Crystal; Space group; System; Method; Calculated smallest direct gap [eV]; experiment
SnPtSe4; -; freestanding sheet, +0.5% equibiaxial in-plane strain; revPBE; 1.345; -
ZrSi5N8; Pm; with the lattice vectors of GeSi5N8; AM05; 2.860; -
AlAsO4; P3_121; -; HSE03; 5.486; -
Zn2NCl; P3m1; +2% biaxial strain in the (0001) plane; PBEsol0; 1.688; unstrained Zn2NCl (Pna21): band gap = 3.21 eV
zinc-blende Si0.5Sn0.5; -; -; HSE06; 1.451; -
Li2AgSb; Cmcm; -; LDA; 0.148; -
ordered Na0.8Li0.2Br; I4/mmm; +1% uniaxial deformation along [001]; HSEsol; 5.114; -
In2GaSe3; C2/m; -; HSE06@PBE; 1.661; -
YScGaN3; I4mm; -; PBE; 0.584; -
Zr3TiS8; -; sheet; HSE06; 1.544; -
LaScCO; R3m; on the lattice of LaLuCO; r2SCAN; 0.293; -
ordered Sn0.5Ge0.5Se; Pmn2_1; (010) in-plane biaxial strain of +1.6%; rev-vdW-DF2; 0.873; -
HfSiO4; Cmmm; -; PBE; 1.937; -
KLaTi2O6; Amm2; +0.5% biaxial strain in the (001) plane; HSE06; 3.572; -
BiSbS3; C2/m; with the lattice vectors of BiSbSe3; HSE06; 1.633; -
Rb2ThF6; P-62m; with the lattice vectors of K2ThF6; LDA; 6.855; -